First-principles data

Within PET-MAD-S 1.6 (machine-learned potential), Sc2Pd2AgAu (Amm2) is found to have a Hill-averaged shear modulus GH of 39.90 GPa, an aggregate Young's modulus Y (VRH) of 106.4 GPa, a Poisson's ratio νH in the Hill approximation of 0.333, a longitudinal sound velocity vl (polycrystalline) of 4.086 km s⁻¹, a speed of sound (shear waves, polycrystal) of 2.043 km s⁻¹ and a Debye temperature (elastic) of 262.4 K.
orthorhombic CaAg2GeS4 (I222) was studied in DFT-LDA, where its Hill-averaged shear modulus GH equals 15.00 GPa, its aggregate Young's modulus Y (VRH) equals 41.49 GPa, its Poisson's ratio νH in the Hill approximation equals 0.383, its longitudinal sound velocity vl (polycrystalline) equals 4.109 km s⁻¹, its speed of sound (shear waves, polycrystal) equals 1.792 km s⁻¹ and its Debye temperature (elastic) equals 220.9 K.
Within PET-OMat-S+D3(BJ) (machine-learned potential), monoclinic Sr4Te2BrCl3 (Cm) is found to have a Hill-averaged shear modulus GH of 14.37 GPa, an aggregate Young's modulus Y (VRH) of 37.79 GPa, a maximum zone-centre vibrational frequency of the computational cell of 184.0 cm⁻¹, a mixing enthalpy with respect to P-3m1 Sr2TeBr2 and P-3m1 Sr2TeCl2 of 5.233 meV atom⁻¹, a Poisson's ratio νH in the Hill approximation of 0.315 and a longitudinal sound velocity vl (polycrystalline) of 3.613 km s⁻¹.
When TiV (alloy, Im-3m) is measured, the Debye temperature is 262 K (calorimetric, low-temperature specific heat). Within PET-OMat-S (machine-learned potential), orthorhombic TiV (Imma) is found to have a Hill-averaged shear modulus GH of 32.12 GPa, an aggregate Young's modulus Y (VRH) of 88.97 GPa, a Poisson's ratio νH in the Hill approximation of 0.385, a longitudinal sound velocity vl (polycrystalline) of 5.666 km s⁻¹, a speed of sound (shear waves, polycrystal) of 2.451 km s⁻¹ and a Debye temperature (elastic) of 331.8 K.
Within EAM (force field), Ti3Ni2Ag3 (P-62m) is found to have a Hill-averaged shear modulus GH of 37.63 GPa, an aggregate Young's modulus Y (VRH) of 101.6 GPa, an elastic stiffness coefficient c11 of 157.0 GPa, an elastic stiffness coefficient c12 of 89.70 GPa, an elastic stiffness coefficient c13 of 89.07 GPa and an elastic stiffness coefficient c33 of 162.4 GPa.
VMo2B2 (P4/mbm) was studied in PET-OMAD-S (machine-learned potential), where its Hill-averaged shear modulus GH equals 180.6 GPa, its aggregate Young's modulus Y (VRH) equals 444.8 GPa, its elastic stiffness coefficient c11 equals 511.0 GPa, its elastic stiffness coefficient c12 equals 151.6 GPa, its elastic stiffness coefficient c13 equals 165.2 GPa and its elastic stiffness coefficient c33 equals 502.1 GPa.
Within PET-OMat-S (machine-learned potential), Ag2SiSe2Te (Cmc21) is found to have a Hill-averaged shear modulus GH of 14.15 GPa, an aggregate Young's modulus Y (VRH) of 38.28 GPa, a Poisson's ratio νH in the Hill approximation of 0.353, a longitudinal sound velocity vl (polycrystalline) of 3.414 km s⁻¹, a speed of sound (shear waves, polycrystal) of 1.628 km s⁻¹ and a Debye temperature (elastic) of 180.7 K.
Fr3At2IBr3Cl3 (Cm) was studied in DFT (PBEsol), where its Hill-averaged shear modulus GH equals 5.54 GPa, its aggregate Young's modulus Y (VRH) equals 14.25 GPa, its maximum zone-centre vibrational frequency of the computational cell equals 238.9 cm⁻¹, its mixing enthalpy with respect to R3m FrIBrCl and R3m FrAtBrCl equals 0.021 meV atom⁻¹, its Poisson's ratio νH in the Hill approximation equals 0.286 and its longitudinal sound velocity vl (polycrystalline) equals 1.809 km s⁻¹.
orthorhombic Cs3Au2I (Immm) was studied in DFT (PBEsol), where its Hill-averaged shear modulus GH equals 4.37 GPa, its aggregate Young's modulus Y (VRH) equals 11.41 GPa, its Poisson's ratio νH in the Hill approximation equals 0.306, its longitudinal sound velocity vl (polycrystalline) equals 1.732 km s⁻¹ and its speed of sound (shear waves, polycrystal) equals 0.916 km s⁻¹.
Within PET-OMAD-S (machine-learned potential), orthorhombic ScNb2B4 (Immm) is found to have a Hill-averaged shear modulus GH of 181.4 GPa, an aggregate Young's modulus Y (VRH) of 425.7 GPa, a Poisson's ratio νH in the Hill approximation of 0.173, a longitudinal sound velocity vl (polycrystalline) of 8.627 km s⁻¹, a speed of sound (shear waves, polycrystal) of 5.424 km s⁻¹ and a Debye temperature (elastic) of 810.8 K.
Within r2SCAN meta-GGA, Ti8Mg3Cd (C2/m) is found to have a Hill-averaged shear modulus GH of 45.46 GPa, an aggregate Young's modulus Y (VRH) of 115.1 GPa, a maximum zone-centre vibrational frequency of the computational cell of 337.5 cm⁻¹, a mixing enthalpy with respect to I4/mmm Ti2Mg and I4/mmm Ti2Cd of -10.31 meV atom⁻¹, a Poisson's ratio νH in the Hill approximation of 0.266 and a longitudinal sound velocity vl (polycrystalline) of 5.805 km s⁻¹.
Within MACE-MPA-0 (machine-learned potential), monoclinic Ca2LaBiO6 (C2/m) is found to have a Hill-averaged shear modulus GH of 45.47 GPa, an aggregate Young's modulus Y (VRH) of 119.9 GPa, a Poisson's ratio νH in the Hill approximation of 0.319, a longitudinal sound velocity vl (polycrystalline) of 5.541 km s⁻¹, a speed of sound (shear waves, polycrystal) of 2.858 km s⁻¹ and a Debye temperature (elastic) of 381.0 K.
tetragonal YPt2Li (I4/mmm) was studied in PET-OMAD-S (machine-learned potential), where its Hill-averaged shear modulus GH equals 34.98 GPa, its aggregate Young's modulus Y (VRH) equals 95.19 GPa, its elastic stiffness coefficient c11 equals 140.1 GPa, its elastic stiffness coefficient c12 equals 89.35 GPa, its elastic stiffness coefficient c13 equals 102.5 GPa and its elastic stiffness coefficient c33 equals 165.2 GPa.
Within PET-OMAD-S (machine-learned potential), fluorite-type platinum dialuminide (Fm-3m) is found to have a Hill-averaged shear modulus GH of 45.35 GPa, an aggregate Young's modulus Y (VRH) of 122.2 GPa, an elastic stiffness coefficient c11 of 181.5 GPa, an elastic stiffness coefficient c12 of 108.9 GPa, an elastic stiffness coefficient c44 of 52.63 GPa and a maximum zone-centre vibrational frequency of the computational cell of 331.3 cm⁻¹.
trigonal CdHg5S2Te4 (P3m1) was studied in MACE-MPA-0 (machine-learned potential), where its Hill-averaged shear modulus GH equals 13.80 GPa, its aggregate Young's modulus Y (VRH) equals 36.81 GPa, its elastic stiffness coefficient c11 equals 60.16 GPa, its elastic stiffness coefficient c12 equals 28.59 GPa, its elastic stiffness coefficient c13 equals 21.96 GPa and its elastic stiffness coefficient c33 equals 67.85 GPa.
monoclinic NaMg2InSe3S (Cm) was studied in DFT (PBEsol), where its Hill-averaged shear modulus GH equals 11.16 GPa, its aggregate Young's modulus Y (VRH) equals 30.65 GPa, its maximum zone-centre vibrational frequency of the computational cell equals 318.8 cm⁻¹, its mixing enthalpy with respect to I-42m NaMg2InSe4 and I-42m NaMg2InS4 equals 1.400 meV atom⁻¹, its Poisson's ratio νH in the Hill approximation equals 0.374 and its longitudinal sound velocity vl (polycrystalline) equals 3.981 km s⁻¹.
Within DFT (PBEsol), cubic ZrZnCoAl (F-43m) is found to have a Hill-averaged shear modulus GH of 50.17 GPa, an aggregate Young's modulus Y (VRH) of 135.4 GPa, an elastic stiffness coefficient c11 of 189.1 GPa, an elastic stiffness coefficient c12 of 129.3 GPa, an elastic stiffness coefficient c44 of 70.98 GPa and a Poisson's ratio νH in the Hill approximation of 0.349.
Within MACE-MPA-0+D3(BJ) (machine-learned potential), monoclinic Si2SeS3 (P2_1) is found to have a Hill-averaged shear modulus GH of 10.51 GPa, an aggregate Young's modulus Y (VRH) of 26.14 GPa, a maximum zone-centre vibrational frequency of the computational cell of 534.4 cm⁻¹, a mixing enthalpy with respect to P21/c SiS2 and P21/c SiSe2 of 3.753 meV atom⁻¹ and a Poisson's ratio νH in the Hill approximation of 0.244.
Within DFT (PBEsol), tetragonal Ti2Ru3Ga (P4/mmm) is found to have a Hill-averaged shear modulus GH of 110.0 GPa, an aggregate Young's modulus Y (VRH) of 285.1 GPa, an elastic stiffness coefficient c11 of 414.3 GPa, an elastic stiffness coefficient c12 of 140.1 GPa, an elastic stiffness coefficient c13 of 145.4 GPa and an elastic stiffness coefficient c33 of 408.6 GPa.
orthorhombic Ti5NbC2N4 (Amm2) was studied in MACE-MPA-0 (machine-learned potential), where its Hill-averaged shear modulus GH equals 99.20 GPa, its aggregate Young's modulus Y (VRH) equals 260.6 GPa, its Poisson's ratio νH in the Hill approximation equals 0.314, its longitudinal sound velocity vl (polycrystalline) equals 8.320 km s⁻¹, its speed of sound (shear waves, polycrystal) equals 4.336 km s⁻¹ and its Debye temperature (elastic) equals 653.2 K.
monoclinic ZrSiN2O (Cc) was studied in DFT (PBEsol), where its Hill-averaged shear modulus GH equals 47.51 GPa, its aggregate Young's modulus Y (VRH) equals 127.1 GPa, its Poisson's ratio νH in the Hill approximation equals 0.338, its longitudinal sound velocity vl (polycrystalline) equals 7.407 km s⁻¹ and its speed of sound (shear waves, polycrystal) equals 3.666 km s⁻¹.
hexagonal MgNi2In (P6_3/mmc) was studied in SevenNet-0 (machine-learned potential), where its Hill-averaged shear modulus GH equals 34.37 GPa, its aggregate Young's modulus Y (VRH) equals 92.70 GPa, its elastic stiffness coefficient c11 equals 144.2 GPa, its elastic stiffness coefficient c12 equals 80.41 GPa, its elastic stiffness coefficient c13 equals 71.56 GPa and its elastic stiffness coefficient c33 equals 187.0 GPa.
Within DFT (PBEsol), tetragonal YInO2S (P4mm) is found to have a Hill-averaged shear modulus GH of 38.03 GPa, an aggregate Young's modulus Y (VRH) of 100.8 GPa, an elastic stiffness coefficient c11 of 167.2 GPa, an elastic stiffness coefficient c12 of 77.00 GPa and an elastic stiffness coefficient c13 of 53.18 GPa.
rhombohedral Cd6HgSe3Te4 (R3m) was studied in MACE-MPA-0 (machine-learned potential), where its Hill-averaged shear modulus GH equals 12.75 GPa, its aggregate Young's modulus Y (VRH) equals 34.21 GPa, its elastic stiffness coefficient c11 equals 57.20 GPa, its elastic stiffness coefficient c12 equals 27.23 GPa, its elastic stiffness coefficient c13 equals 23.10 GPa and its elastic stiffness coefficient c33 equals 63.48 GPa.
rhombohedral Cu3InSnSe2 (R-3m) was studied in PET-OMat-S (machine-learned potential), where its Hill-averaged shear modulus GH equals 16.88 GPa, its aggregate Young's modulus Y (VRH) equals 45.11 GPa, its elastic stiffness coefficient c11 equals 65.57 GPa, its elastic stiffness coefficient c12 equals 33.71 GPa, its elastic stiffness coefficient c13 equals 32.36 GPa and its elastic stiffness coefficient c33 equals 87.83 GPa.
Within PET-OMat-S+D3(BJ) (machine-learned potential), rhombohedral SiBiSe3 (R-3) is found to have a Hill-averaged shear modulus GH of 13.68 GPa, an aggregate Young's modulus Y (VRH) of 34.85 GPa, an elastic stiffness coefficient c11 of 66.14 GPa, an elastic stiffness coefficient c12 of 22.76 GPa, an elastic stiffness coefficient c13 of 12.14 GPa and an elastic stiffness coefficient c33 of 28.44 GPa.
Within PET-OMat-S (machine-learned potential), monoclinic Al6C3Te2S (C2) is found to have a Hill-averaged shear modulus GH of 52.12 GPa, an aggregate Young's modulus Y (VRH) of 131.2 GPa, a maximum zone-centre vibrational frequency of the computational cell of 639.0 cm⁻¹, a mixing enthalpy with respect to P-4m2 Al2CS and P-4m2 Al2CTe of 29.75 meV atom⁻¹, a Poisson's ratio νH in the Hill approximation of 0.259 and a longitudinal sound velocity vl (polycrystalline) of 6.523 km s⁻¹.
Within PET-OMat-S (machine-learned potential), Sc3RuCu2 (P4/mmm) is found to have a Hill-averaged shear modulus GH of 44.65 GPa, an aggregate Young's modulus Y (VRH) of 116.6 GPa, an elastic stiffness coefficient c11 of 166.0 GPa, an elastic stiffness coefficient c12 of 71.98 GPa, an elastic stiffness coefficient c13 of 72.14 GPa and an elastic stiffness coefficient c33 of 137.8 GPa.
cubic HfRuCoGa (F-43m) was studied in HSE06 hybrid DFT, where its Hill-averaged shear modulus GH equals 121.2 GPa, its aggregate Young's modulus Y (VRH) equals 304.4 GPa, its elastic stiffness coefficient c11 equals 360.1 GPa, its elastic stiffness coefficient c12 equals 132.0 GPa, its elastic stiffness coefficient c44 equals 126.1 GPa and its Poisson's ratio νH in the Hill approximation equals 0.256.
Within PET-OMAD-S (machine-learned potential), tetragonal HfTi3Ge2 (I4mm) is found to have a Hill-averaged shear modulus GH of 56.69 GPa, an aggregate Young's modulus Y (VRH) of 147.6 GPa, an elastic stiffness coefficient c11 of 156.4 GPa, an elastic stiffness coefficient c12 of 122.9 GPa, an elastic stiffness coefficient c13 of 76.92 GPa and an elastic stiffness coefficient c33 of 258.9 GPa.
In the lab, AlN (P63mc) shows a shear modulus of 131 GPa and a Young's modulus of 345 GPa (298 K). Within DFT (PBEsol), zinc-blende aluminum nitride is found to have a Hill-averaged shear modulus GH of 119.7 GPa, an aggregate Young's modulus Y (VRH) of 299.8 GPa, an elastic stiffness coefficient c11 of 288.4 GPa, an elastic stiffness coefficient c12 of 158.9 GPa, an elastic stiffness coefficient c44 of 180.4 GPa and a maximum zone-centre vibrational frequency of the computational cell of 703.7 cm⁻¹.
Within PET-OMAD-S (machine-learned potential), tetragonal Mg4PdAl (I422) is found to have a Hill-averaged shear modulus GH of 21.07 GPa, an aggregate Young's modulus Y (VRH) of 56.43 GPa, an elastic stiffness coefficient c11 of 69.66 GPa, an elastic stiffness coefficient c12 of 57.89 GPa, an elastic stiffness coefficient c13 of 39.83 GPa and an elastic stiffness coefficient c33 of 114.0 GPa.